Computed values

orthorhombic yttrium orthochromite, temperature: 300, grain: 20, mass of: O, mass: 71.0
functional: Boltzmann equation in r2SCAN, with O's mass set to 71
mean width of the phonons, as a share of their frequency, at 300 K by the Boltzmann equation in r2SCAN, with one element's mass changed: 0.98 %
share of the lattice thermal conductivity that is tunnelling between modes at 300 K by the Boltzmann equation in r2SCAN, with one element's mass changed: 5.65 %
share of the heat-carrying phonons' scattering that is by four-phonon collisions at 300 K by the Boltzmann equation in r2SCAN, with one element's mass changed: 9.3 %
free path beyond which half of the heat is carried at 300 K by the Boltzmann equation in r2SCAN, with one element's mass changed: 22.6 nm

Y2MnFeO6 (P21/c)
functional: r2SCAN meta-GGA
magnetic moment: 0.40 μB per atom

ZnTe (F-43m), temperature: 900, bands: hse06, doping: 20
functional: Boltzmann transport with scattering in proportion to the density of states (r2SCAN's bands fitted to HSE06's, with spin-orbit coupling)
Seebeck coefficient with 10²⁰ electrons per cm³ at 900 K, with scattering in proportion to the density of states: 3 μV/K
Seebeck coefficient with 10²⁰ holes per cm³ at 900 K, with scattering in proportion to the density of states: 159 μV/K

As2SeS2 (P21/c)
functional: r2SCAN+rVV10
formation energy: -0.15 eV per atom

MnHfCl6 (P-31c)
functional: r2SCAN+U+rVV10
remark: the magnetic order is undecided
magnetic moment: 0.00 μB per atom

tetragonal lanthanum oxide fluoride
functional: r2SCAN meta-GGA
calculated Kane energy of the transition across the least direct gap: 0.00 eV

RbAu3Sn4 (P4/mmm), (112) surface
functional: r2SCAN meta-GGA
surface energy: 0.39 J/m²

HoFeRu (Imma)
functional: r2SCAN+DMFT at 600 K with a fixed double counting
resistivity's change with a tenth of the assumed scattering rate: 19 %
paramagnet's electronic thermal conductivity at 600 K by DMFT: 15.4 W/(m K)

Gd2ZrO5 (Cmcm)
functional: Boltzmann equation in r2SCAN
remark: without scattering by spins
ratio of the best direction's lattice thermal conductivity to the worst's at 300 K by the Boltzmann equation in r2SCAN: 1.66
lattice thermal conductivity in r2SCAN at 300 K in the worst direction: 6.52 W/(m K)
mean lattice thermal conductivity at 300 K by the Boltzmann equation in r2SCAN: 9.05 W/(m K)

Zr4GaN2 (Cmcm), (023) surface
functional: r2SCAN meta-GGA
work function: 3.38 eV

Zr2TiN2 (Immm)
functional: r2SCAN meta-GGA
calculated band gap: 0.00 eV

Y3InSe6 (Cmc21)
functional: r2SCAN meta-GGA
electronic permittivity by r2SCAN: 7.12

Li2Cu3Si (R-3m)
functional: r2SCAN meta-GGA
formation energy: -0.20 eV per atom

ErInO3 (P63cm)
functional: r2SCANh
static dielectric constant: 12.3

GeAsS (P-1), temperature: 300
functional: HSE06+D3
lattice thermal conductivity along c at 300 K by the Boltzmann equation in HSE06: 4.39 W/(m K)

Bi2Ge3Te6 (R3m)
functional: vdW-DF-cx
volume: 29.7 Å³ per atom
measured: volume 28.37 Å³/atom (diffraction)